Simulation summary

Q: What does HSE06@PBE give for tantala (Pbam, no. 55) (+2.25% shear strain between [010] and [100])?
A: The calculated minimum vertical band gap is 4.814 eV.
In the lab, unstrained Ta2O5 (Amm2) shows a band gap of 4.0 eV (powder, diffuse reflectance).

Task: estimate the PBEsol result for barium hydride fluoride (F-43m, no. 216).
Answer: calculated minimum vertical band gap 3.709 eV

Task: estimate the LDA result for Ba2SnTiO6 (P4/mmm, no. 123).
Answer: calculated minimum vertical band gap 2.034 eV

Task: estimate the HSE06@PBE result for Cd4Zn2S3Se3 (P3m1, no. 156).
Answer: calculated minimum vertical band gap 1.411 eV

Task: estimate the HSE06@PBE result for MgZnSe2 (R3m, no. 160) (at 4.5 GPa).
Answer: calculated minimum vertical band gap 2.943 eV

Task: estimate the PBE0@PBE result for a sheet of Mo3S4Te2 (-0.8% uniaxial strain along a shortest lattice vector).
Answer: calculated minimum vertical band gap 2.838 eV

Task: estimate the GW (G0W0@PBE) result for Cu3TaSe3S (R3m, no. 160).
Answer: calculated minimum vertical band gap 2.631 eV

Q: What does HSE06@PBE give for In2GaAlO6 (R3, no. 146) (+3% uniaxial strain along [0001])?
A: The calculated minimum vertical band gap is 3.373 eV.

Q: What does WC give for Al2NP (P-4m2, no. 115)?
A: The calculated minimum vertical band gap is 1.604 eV.

Q: What does HSE06@PBE give for rutile hafnia (P42/mnm, no. 136) (+3% biaxial strain in the (001) plane)?
A: The calculated minimum vertical band gap is 5.532 eV.
In experiments on unstrained HfO2 (monoclinic, P21/c), the smallest direct gap is 5.61 eV (powder, 300 K, diffuse reflectance).

Q: What does GW (G0W0@PBE) give for AlGa2PAs2 (Imm2)?
A: The calculated minimum vertical band gap is 1.941 eV.

Task: estimate the PW91 result for SnSi3 (R3m, no. 160).
Answer: calculated minimum vertical band gap 0.361 eV